Simulation summary

With PBEsol, we obtain for HfN2O2W [Pc, monoclinic] a V/N of 11 Å³ per atom.

Calculations on Zr2TaC3 [P-3m1] with r2SCAN yield a V/N of 12 Å³ per atom.

Calculations on D03-ordered CoFe3 with PBE yield a V/N of 12 Å³ per atom.

With PBE, we obtain for AgF2Li [Pmn2_1, orthorhombic] a V/N of 14 Å³ per atom.

Calculations on Al2InO6Sc [R3, rhombohedral] with MACE-MPA-0 (machine-learned potential) yield a V/N of 10 Å³ per atom.

With PET-OMAD-S (machine-learned potential), we obtain for IrSSb [Pmn2_1, orthorhombic] a V/N of 19 Å³ per atom. Experiment gives IrSSb (Pca21) a volume of 18.23 Å³/atom (diffraction).

Calculations on In3Sb2As [P3m1] with PET-OMAD-S+D3(BJ) (machine-learned potential) yield a V/N of 31 Å³ per atom.

With MACE-MPA-0 (machine-learned potential), we obtain for NiPt3Si4 [Pmc2_1, orthorhombic] a V/N of 15 Å³ per atom.